Simulation summary

Calculations on FeW7(P2O7)8 (P-1, triclinic) with r2SCAN+U yield a formation enthalpy of -2.3 eV/atom.
With r2SCAN, against HSE06's band edges, we obtain for rhodium substituting for strontium in ordered Sr0.5Ca0.5UO4 (R-3m, rhombohedral) a defect donor level below the conduction band edge of 1.23 eV, an acceptor energy level E_A measured from the top of the valence band of 2.70 eV and a depth of the defect's deepest level from the nearer band edge of 1.23 eV.
Calculations on PrCuGa2 (Cmmm, orthorhombic) with r2SCAN meta-GGA yield a crystallographic density D_x of 7.23 g/cc, a decomposition energy (negative if stable) of 31 meV per atom and a DOS at E_F of 0.58 per eV per atom.
With r2SCAN meta-GGA, we obtain for LiMn6Ge6 (P6/mmm, hexagonal) a cell volume per atom of 14 A^3/atom.
Calculations on YCuTe2 (P2/m, monoclinic) with r2SCAN+rVV10 yield a Wulff shape elongation of 1, a flatness of the Wulff polyhedron of 1.94, a Wulff area fraction of the main facet family of 42 %, an average surface energy γ_avg of the Wulff particle of 0.38 J m⁻², a formation energy of a 5 nm nanoparticle of -0.954 eV/atom and a sphericity Ψ of the equilibrium particle shape of 0.79.
With r2SCAN+rVV10, we obtain for Ga5As3Te3 (Pmm2, orthorhombic) a shear modulus μ of 33 GPa and an E-modulus of 81 GPa.
Calculations on Ni2VTe3 (P63/mmc, hexagonal) with r2SCAN meta-GGA yield a formation enthalpy of -0.3 eV/atom.
Calculations on InSn2I5 (I4/mcm) with DD-r2SCANH with spin-orbit coupling yield a theoretical E_gap of 2.1 eV.
Calculations on CaScPt2 (P4/mmm, tetragonal) with r2SCAN meta-GGA yield a K_0 of 101 GPa.
Calculations on HfNbC2 (R-3m, rhombohedral) with r2SCAN+rVV10 yield a cell volume per atom of 12 A^3/atom.
Calculations on a native copper interstitial in CuIn2AsS2 (I-4m2, tetragonal) with the study of a defect (r2SCAN, against HSE06's band edges) yield an E_form (mid-gap Fermi level, growth conditions favoring the defect) of 0.85 eV and an interstitial E_f at E_F = E_g/2 (elemental chemical potential) of 0.85 eV.
With DFT-LDA, we obtain for a (10-11)-oriented surface of Ir3Si2 (P-3m1, trigonal) an E_surf of 2.5 J m⁻².
With r2SCAN+rVV10, we obtain for YScAl (Cmcm, orthorhombic) a formation enthalpy of -0.3 eV/atom.
With r2SCAN meta-GGA, we obtain for Sc24NiZn12N12 (Amm2, orthorhombic) (non-spin-polarized) a cell volume per atom of 15 A^3/atom.
Calculations on ordered Mg0.125Cd0.875BeGe2P4 (I-4, tetragonal) with r2SCANh yield a theoretical band-gap energy (incl. SOC) of 1.77 eV, a crystallographic density D_x of 3.99 g/cc and a decomposition energy (negative if stable) of 46 meV per atom.
Calculations on a (10-10)-oriented surface of Hf3SiN2 (P63/mmc, hexagonal) with r2SCAN meta-GGA yield an E_surf of 1.7 J m⁻².
Calculations on V5Se4 (C2/m) with r2SCAN meta-GGA yield a crystallographic density D_x of 5.73 g/cc, a decomposition energy (negative if stable) of 63 meV per atom, a cohesive energy per atom of 4.60 eV/atom and a DOS at E_F of 0.02 per eV per atom.
With DFT (PBEsol), we obtain for Zr4AlN2 (Cmcm, orthorhombic) a shear modulus μ of 99 GPa and an E-modulus of 248 GPa.
Calculations on diopside (CaMgSi2O6) (C2/c, monoclinic) with r2SCAN+U yield a formation enthalpy of -3.3 eV/atom. Experimentally, it has a formation enthalpy of -3200.6 kJ/mol (diopside, 298 K).
Calculations on ZnBeGe2N4 (Pc, monoclinic) with HSE06 hybrid DFT yield a theoretical E_g^dir of 3.93 eV.
With r2SCAN meta-GGA, we obtain for a (110)-oriented surface of Sr23ScHf4O32 (Cmmm, orthorhombic) an E_surf of 0.5 J m⁻².
Calculations on Zn2In2O5 (R3m, rhombohedral) with r2SCAN meta-GGA yield a cell volume per atom of 13 A^3/atom.
With r2SCAN+rVV10, we obtain for BiSnSe2F (P4/nmm, tetragonal) a formation enthalpy of -1.0 eV/atom.
With r2SCAN+rVV10, we obtain for Zn5SeS4 (I-4m2) a shear modulus μ of 34 GPa and an E-modulus of 89 GPa.
With r2SCAN meta-GGA, we obtain for a (11-20)-oriented surface of Ta2Mn3Ru (P63/mmc, hexagonal) a vacuum work function of 4.2 eV.
Calculations on AgIn3As2Se2 (P-4m2) with r2SCAN meta-GGA yield a magnetic moment of 0.0 μB/atom.
With HSE06+D3, we obtain for PtS2 (P-3m1, trigonal) a formation enthalpy of -0.4 eV/atom. As measured, it has a formation enthalpy of -110 kJ/mol (298 K, thermochemical tables).
With r2SCAN meta-GGA, we obtain for InGeTe3 (P-31m) a magnetic moment of 0.0 μB/atom.
Calculations on SrIr4Bi12 (Im-3, cubic) with r2SCAN+rVV10 yield a formation enthalpy of -0.2 eV/atom.
Calculations on NpPt2In7 (I4/mmm, tetragonal) with r2SCAN meta-GGA yield a cell volume per atom of 23 A^3/atom.
Calculations on a hydrogen interstitial in brookite TiO2 with the study of a defect (r2SCAN, against HSE06's band edges, with one trapped carrier's self-interaction removed) yield an E_form (mid-gap Fermi level, growth conditions favoring the defect) of -0.31 eV.
With r2SCAN meta-GGA, we obtain for Sr6Ru3O14 (P3) a crystallographic density D_x of 4.90 g/cc, a decomposition energy (negative if stable) of 99 meV per atom and a cohesive energy per atom of 5.19 eV/atom.